Simulation summary

Cs3K3CoO4 (space group P6_3mc) by PBE+U -> mean atomic volume 24 Å3/atom
SiO2 (space group C2/c), -0.75% [100] uniaxial strain by r2SCAN meta-GGA -> mean atomic volume 14 Å3/atom [experimental value: unstrained SiO2 (P3121): volume = 12.62 Å³/atom (diffraction)]
SnGe3O8 (space group Pmmm), -1.5% biaxial strain in the (001) plane by PET-MAD-S 1.6 (machine-learned potential) -> mean atomic volume 10 Å3/atom
Sc3Cr2Si3 (space group Cmcm) by DFT (PBE) -> mean atomic volume 17 Å3/atom
InGa2Bi3 (space group P3m1) by PET-MAD-S 1.6 (machine-learned potential) -> mean atomic volume 34 Å3/atom
Cd5Se2Te3 (space group I-4m2) by DFT (PBEsol) -> mean atomic volume 32 Å3/atom
WHfS3Te (space group P3m1), under 0.5 GPa pressure by PBE+D3(BJ) -> mean atomic volume 21 Å3/atom
fcc Ga by PET-MAD-S 1.6 (machine-learned potential) -> mean atomic volume 18 Å3/atom [experimental value: Ga (Cmcm): volume = 18.68 Å³/atom (257 K, diffraction)]
ordered W0.5Mo0.5N (space group P3m1) by DFT (PBEsol) -> mean atomic volume 10 Å3/atom
GaAl2As3 (space group Imm2) by GFN1-xTB (tight binding) -> mean atomic volume 22 Å3/atom
Hf3Zr4N7 (space group C2/m), under biaxial strain of +1% in the (100) plane by DFT (PBE) -> mean atomic volume 12 Å3/atom
body-centered cubic K by PET-MAD-S 1.6 (machine-learned potential) -> mean atomic volume 75 Å3/atom [experimental value: volume = 75.62 Å³/atom (diffraction)]